Calculated properties

Within vdW-DF-cx, SrO2 [I4/mmm] is found to have a lattice constant a of 3.521 Å and a lattice constant c of 6.667 Å. Measurements on it find a = 3.567, c = 6.616 Å (tetragonal CaC2 type).
spinel ZnCr2Se4 was studied in B3LYP, where its lattice constant a equals 10.706 Å. Experiment gives ZnCr2Se4 (Fd-3m) a = 10.443 Å (cubic).
Na2O2 [P-62m] was studied in MS2, where its lattice constant a equals 6.164 Å and its lattice constant c equals 4.437 Å. When it is measured, a = 6.22, c = 4.47 Å.
Within B3LYP, cubic Dy2O3 is found to have a lattice constant a of 10.693 Å. In the lab, it shows a = 10.667 Å (cubic C-type (bixbyite)).
trirutile ZnSb2O6 was studied in BLYP, where its lattice constant a equals 4.806 Å and its lattice constant c equals 9.507 Å. As measured, it has a = 4.67, c = 9.24 Å (ordoñezite).
Within DFT-HSE06, hexagonal Pd2Ge [P-62m] is found to have a lattice constant a of 6.595 Å and a lattice constant c of 3.575 Å. Experiment gives it a = 6.712, c = 3.408 Å (Fe2P type).
Rb2In2(Te4O10)(TeO3)2 [P-1] was studied in r2SCAN0, where its lattice constant a equals 5.778 Å, its lattice constant b equals 7.627 Å, its lattice constant c equals 11.165 Å, its cell angle α equals 79.13 degrees, its cell angle β equals 89.45 degrees and its cell angle γ equals 71.68 degrees.
C15 HfCo2 was studied in DFT-PBEsol, where its lattice constant a equals 6.768 Å. When it is measured, a = 6.898 Å (diffraction).